According to MACE-MPA-0 (machine-learned potential), TiMoPt4 [Pmmm, no. 47] has a frequency of the lowest Γ-point optical mode (negative values denote imaginary frequencies) of 68.34 1/cm. At the WC level, MoCoPt2 [Pmm2] (spins parallel) shows a calculated bandgap of 0.00 eV. At the PET-OMat-S (machine-learned potential) level, W2Ru5Al [Amm2, no. 38] shows a bulk modulus of 265 GPa. According to mBEEF, ScHfNO2 [I212121, no. 24] ((001) biaxial strain, ε = -1%) has a m_e* of 0.64 m_0. At the PET-OMat-S (machine-learned potential) level, Fe2PtNi4 [Imm2, no. 44] shows a heat of formation of -0.07 eV atom⁻¹. At the LDA level, TiMnSe8 [P422, no. 89] (remark: without LO-TO splitting) shows a highest Γ-point phonon frequency of 300 1/cm. According to PET-MAD-S 1.6 (machine-learned potential), Ba2PbTe3 [P-3m1, no. 164] ((0001) biaxial strain, ε = +2%) has a V/N of 41.3 Å³ per atom. At the PET-OMat-S (machine-learned potential) level, La2ScAlSe6 [Fm-3m, no. 225] (remark: without LO-TO splitting) shows a highest Γ-point phonon frequency of 335 1/cm. At the LDA level, PtAuPb2 [Pmma, no. 51] shows a DOS near E_F (about ±0.2 eV) of 0.455 states/eV per atom. According to GGA-PBEsol, UFe3B2 [P6/mmm, no. 191] has a V/N of 10.3 Å³ per atom. In experiments on UFe3B2 (P6/mmm), the volume is 11.04 Å³/atom (diffraction). At the HSE level, CdZnGeSe4 [I-4, no. 82] (biaxially strained by -4.5% in the (001) plane, cell otherwise fixed) shows a calculated bandgap of 1.98 eV. At the MACE-MPA-0 (machine-learned potential) level, Ru4Pd4Ni [I4/mmm, no. 139] (+3% strain applied along the [001] axis) shows a strain energy of 7.653 meV per atom and a uniaxial stress (tension positive) of 5.801 GPa. According to GGA-PBEsol, ScPt5As [P4/mmm, no. 123] (at the lattice parameters of YPt5As) has a DOS near E_F (about ±0.2 eV) of 0.236 states/eV per atom, a G_H of 66.13 GPa, a polycrystalline Young's modulus (Hill) of 175.5 GPa, a second-order elastic constant C11 of 247.1 GPa, a second-order elastic constant C12 of 137.8 GPa and a second-order elastic constant C13 of 128.9 GPa. According to r²SCAN, Mg3Y4Sn [R-3m, no. 166] (-1.6% strain applied along the [11-20] axis) has a V/N of 26.7 Å³ per atom. According to PET-OMat-S (machine-learned potential), Cd6S5Te [R3, no. 146] has a bulk modulus of 49 GPa. According to GGA-PBEsol, Co4Ni3Ga [I4/mmm, no. 139] ((001) biaxial strain, ε = +1%) has a lattice parameter along the a axis of 3.489 Å, a c-axis lattice parameter of 14.14 Å, a density of 9.292 g/cm3, an average nearest-neighbor distance ⟨d_NN⟩ of 2.442 Å, a minimum distance from Co to its nearest neighbors of 2.433 Å and a distance from cobalt to the furthest atom in its first coordination sphere of 2.522 Å. At the rev-vdW-DF2 level, TiMo2S6 [Cm] (+1% biaxial strain in the (100) plane) shows a V/N of 18.1 Å³ per atom. At the HSE level, Ta4Au [I4/m] shows a heat of formation of -0.04 eV atom⁻¹. At the PBEsol+SOC level, ferrous pyrophosphate [P21/c, no. 14] shows a net spin moment of 0.73 μB/atom. According to LDA, Fe7Mn [Pmmm, no. 47] has a net spin moment of 2.08 μB/atom. According to HSE06+D3(BJ), ZrSeS4 [P2/m, no. 10] has a calculated smallest direct gap of 1.606 eV. At the GGA-PBEsol level, CoTi3Cu4 [P4mm, no. 99] shows an optical reflectivity at a wavelength of 589 nm of 62.69 %, a refractive index at 589 nm of 2.672, a k (589 nm) of 3.894, a refractive index at 193 nm of 1.067 and a k (193 nm) of 1.987. According to r²SCAN, monoclinic aluminum niobate (-1.6% strain applied along the [010] axis) has a V/N of 11.7 Å³ per atom. According to HISS, α-oxygen [C2/m, no. 12] (P = 4.5 GPa) has a calculated bandgap of 4.55 eV. According to BEEF-vdW, URhSb [F-43m, no. 216] has a second-order elastic constant C12 of 74.35 GPa, a second-order elastic constant C44 of 29.44 GPa, a largest local spin magnetic moment μ_spin of 2.132 μ_B, a Poisson's ratio from the Hill-averaged bulk and shear moduli of 0.348, a v_L (polycrystal) of 3.796 km s⁻¹ and a transverse wave speed c_T in a polycrystalline solid of 1.831 km s⁻¹. According to HSE, Rb2KAg3Bi2 [R-3m] has a calculated bandgap of 1.52 eV. According to optB88-vdW, MoCu3 [P63/mmc, no. 194] has a DOS near E_F (about ±0.2 eV) of 0.805 states/eV per atom. At the r²SCAN level, Zr4TiC2Se [P-6m2, no. 187] shows a heat of formation of -0.92 eV atom⁻¹. According to r²SCAN, Ba2Sr2Zn [I4/mmm] has a heat of formation of -0.08 eV atom⁻¹. At the GGA-PBEsol level, Ti2MoSiGe5 [C2, no. 5] shows a DOS near E_F (about ±0.2 eV) of 0.320 states/eV per atom. According to PET-OMat-S (machine-learned potential), Ir3Te4 [R-3m, no. 166] ((11-20) biaxial strain, ε = -1.6%) has a strain energy of 3.248 meV per atom and an average in-plane stress (σ_xx + σ_yy)/2 (tensile > 0) of -1.497 GPa. According to GLLB-SC, InS [Pnnm] has a directional harmonic mean hole mass ⟨1/m_h*⟩⁻¹ of 0.822 m_0.